DFT results

Crystal; Space group; Case; Theory; Remark; Result; experiment
wurtzite boron phosphide (10-10) surface; -; film 11.1 angstroms in thickness; DFT (PBE); -; electron affinity 4.5 eV; -
Ga3PAsSb; Cm; (010) surface, 4.1 Å film; DFT (PBEsol); -; electron affinity 3.8 eV; -
TaNbS2Te2; P-6m2, No. 187; Te_Nb^{0}, relative to the pure elements, supercell of 24 atoms; PBE+D3(BJ); -; defect formation energy 4.5 eV; -
TaVMo8Ge3Si3; C2, No. 5; -; DFT-LDA; -; density of states within about 0.4 eV of the Fermi level 0.659 states/eV per atom; -
Mg4P2Se; P4/mmm, No. 123; Se_i^{0}, simulation box of 28 atoms; rSCAN; -; density of states within about 0.4 eV of the Fermi level 0.326 states/eV per atom; -
wurtzite aluminum arsenide; P63mc, No. 186; V_As^{0}, simulation box of 36 atoms; DFT (PBEsol); -; "mean outward shift of the defect site's first shell of neighbours -0.282 Å; largest shift of a host atom 0.450 Å"; -
WMoO6; P4mm, No. 99; Mo_W^{0}, relative to the pure elements, supercell of 32 atoms; DFT (PBE); -; defect formation energy 0.8 eV; -
PdCo3Ni3AgIn4; Pm, No. 6; -; DFT (PBE); -; net moment 0.4 μB/atom; -
TiAl2 (001) surface; Cmcm, No. 63; film 5.6 angstroms in thickness; DFT (r2SCAN); -; density of states within about 0.2 eV of the Fermi level 0.573 states/eV per atom; -
VSSe; P63mc; As substituting for S, 1 in 8; MACE-MPA-0 (machine-learned potential); doubtful: it includes the strain energy of another functional's geometry; substitution energy 1.3 eV; -
SnSiO4; I-4; Sb substituting for Si, 1 in 5; DFT (r2SCAN); -; "theoretical widest gap near the Fermi level 2.634 eV; theoretical gap between filled and empty levels 0.130 eV"; -
TiSnSe4; P3m1, No. 156; V_Sn^{0}, relative to the pure elements, supercell of 24 atoms; PBE+D3(BJ); -; defect formation energy 2.6 eV; -
InAl5N6; Cm, No. 8; Ga_Al (site 4 of 5), 1/10 substitution; HSE06@PBE; -; "theoretical widest gap near the Fermi level 3.654 eV; theoretical gap between filled and empty levels 3.654 eV"; -
bridgmanite (magnesium metasilicate); Pnma, No. 62; (001) surface, film 7.1 angstroms in thickness; DFT-LDA; -; theoretical smallest direct gap 3.475 eV; bulk MgSiO3 (enstatite, Pbca): band gap = 8.8 eV (300 K, normal-incidence specular reflectance)
hafnium silicate; Cmmm, No. 65; -; DFT (PBE); -; volume 10 Å³/atom; HfSiO4 (I41/amd): volume = 10.73 Å³/atom (diffraction)
Zr4TiC5 (100) surface; C2/m, No. 12; film 9.5 angstroms in thickness; DFT (PBE); -; work function 3.5 eV; -